Simulation summary

HSE06+D3 gives Ca4Cl3FAt4 in I-42m, No. 121 (remark: without LO-TO splitting) a highest Γ-point phonon frequency of 286 cm^-1. WC gives KRbTe in F-43m, No. 216 a computed VBM–CBM gap of 2.17 eV. MACE-MPA-0 (machine-learned potential) predicts that Mn2SnS4 in Cmmm, No. 65 (+1.5% shear strain between [010] and [100]) has a minimum optical phonon frequency ω_min at the Γ point (imaginary modes negative) of 71.00 cm^-1. HSE06 predicts that GaZrCN in R3m, No. 160 (remark: doubtful) has a CBM effective mass of 0.47 m_e. HSE06 gives K2HgSnSe4 in I-42m, No. 121 (-3% biaxial strain in the (001) plane) a computed minimum direct energy gap of 2.390 eV, a strain energy per atom of 7.910 meV/atom and a ⟨σ∥⟩ (tension positive) of -1.528 GPa. DSH gives monocalcium aluminate in P21/m, No. 11 (-0.8% biaxial strain in the (001) plane) a computed minimum direct energy gap of 8.758 eV. HSE06 predicts that La4Se3O4 in Amm2, No. 38 has a computed VBM–CBM gap of 2.21 eV. Experiment gives it a band gap of 1.89 eV (diffuse reflectance). r2SCAN gives LaRu2Al2 in I4/mmm, No. 139 a DOS within ~0.2 eV of EF of 0.513 states/eV per atom, an intraband plasma frequency ωp (isotropic average) of 3.803 eV, an intraband plasma energy for polarisation parallel to the basal plane of 3.172 eV, an unscreened plasma frequency along c of 4.824 eV, a ρ0λ averaged over transport directions of 15.76 10⁻¹⁶ Ω m² and a (ρλ)_ab of 22.27 10⁻¹⁶ Ω m². PBEsol+SOC gives Si4GeSn3 in Cm, No. 8 (-2% uniaxial strain along [100]) a DOS within ~0.2 eV of EF of 0.046 states/eV per atom. PET-MAD-S 1.6 (machine-learned potential) predicts that MgCd7SSe7 in P3m1 has a V/N of 28.1 Å³ per atom. PET-OMat-S (machine-learned potential) predicts that MgZn4Se3Te2 in R3m has a minimum optical phonon frequency ω_min at the Γ point (imaginary modes negative) of 31.25 cm^-1. PBEsol gives Zn3S2Te in I-4m2, No. 119 (-1% uniaxial strain along [001]) (remark: without LO-TO splitting) a highest Γ-point phonon frequency of 303 cm^-1. LDA gives TaCrSiC3 in P3m1, No. 156 a magnetic moment of 0.27 μB per atom. MACE-MPA-0 (machine-learned potential) gives Zr4AuGaN2 in P-6m2, No. 187 (remark: without LO-TO splitting) a highest Γ-point phonon frequency of 409 cm^-1. PBEsol gives BaAuZn2Ga in Imm2, No. 44 a formation enthalpy of -0.37 eV atom⁻¹. HSE06 gives Ga2AlAsS3 in Cm, No. 8 a computed VBM–CBM gap of 1.81 eV.